First-principles data

compound  symmetry  functional  remark  magnetic moment [μB per atom]  expt.
Heusler Ni$_2$SnV  Fm-3m, no. 225  RPBE  in its own antiferromagnetic order  0.00  -
MgCu2-type Zn$_2$Zr  -  LAK  -  0.39  saturation moment per atom 0.05667 μB (quoted from earlier work)